With PBEsol, we obtain for cubic MoCaSr2O6 in No. 225 a calculated energy gap of 2.1 eV. Experiment gives MoCaSr2O6 (P21/c) an optical gap of 2.7 eV (at room temperature, from the onset of optical absorption).